{"compound": "trigonal MoNb5C3N3", "space_group": "P3m1, trigonal", "system": "+0.75% biaxial strain in the (0001) plane", "method": "PBE", "volume per atom [Å^3/atom]": 11.0}
{"compound": "trigonal Al3Ga3As5P", "space_group": "P3m1, trigonal", "method": "PBE", "volume per atom [Å^3/atom]": 23.2}
{"compound": "orthorhombic WTa2GeSi4", "space_group": "Pmm2, orthorhombic", "method": "PBE", "volume per atom [Å^3/atom]": 15.7}
{"compound": "cubic MoTeBr", "space_group": "F-43m, cubic", "method": "SevenNet-l3i5 (machine-learned potential)", "volume per atom [Å^3/atom]": 26.1}
{"compound": "cubic Sn (tin)", "space_group": "Pm-3m, cubic", "method": "PBEsol", "volume per atom [Å^3/atom]": 28.0, "experiment": "Sn (I41/amd): volume = 27.05 Å³/atom (diffraction)"}
{"compound": "cubic Pb2MgTeO6", "space_group": "Fm-3m, cubic", "system": "-0.5% biaxial strain in the (001) plane", "method": "PBE", "volume per atom [Å^3/atom]": 13.1, "experiment": "unstrained Pb2MgTeO6 (Fm-3m): volume = 12.72 Å³/atom (diffraction)"}
{"compound": "K2AgGaH6", "space_group": "Fm-3m", "system": "at 6 GPa", "method": "MACE-MPA-0 (machine-learned potential)", "volume per atom [Å^3/atom]": 11.2}
{"compound": "hexagonal Ga2La", "space_group": "P6/mmm, hexagonal", "system": "+0.5% biaxial strain in the (0001) plane", "method": "PBEsol", "volume per atom [Å^3/atom]": 23.4, "experiment": "unstrained Ga2La (P6/mmm): volume = 23.72 Å³/atom (293 K, diffraction)"}
{"compound": "cubic HgCd3Te4", "space_group": "P-43m, cubic", "system": "+2% biaxial strain in the (001) plane", "method": "LDA", "volume per atom [Å^3/atom]": 33.6}
{"compound": "cubic Co3O4 (cobalt(II,III) oxide)", "space_group": "Fd-3m, cubic", "system": "at 4.5 GPa", "method": "PBE", "volume per atom [Å^3/atom]": 9.3, "experiment": "Co3O4 (Fd-3m) at ambient pressure: volume = 9.37 Å³/atom (diffraction)"}
{"compound": "thiospinel Ir2CuS4", "space_group": "Fd-3m, cubic", "method": "PBE", "volume per atom [Å^3/atom]": 17.5, "experiment": "volume = 17.05 Å³/atom (295 K, diffraction)"}
{"compound": "rhombohedral AgCrSe2 (silver chromium diselenide)", "space_group": "R3m, rhombohedral", "system": "+0.5% biaxial strain in the (0001) plane", "method": "PBE", "volume per atom [Å^3/atom]": 21.6, "experiment": "unstrained AgCrSe2 (R3m): volume = 20.74 Å³/atom (300 K, diffraction)"}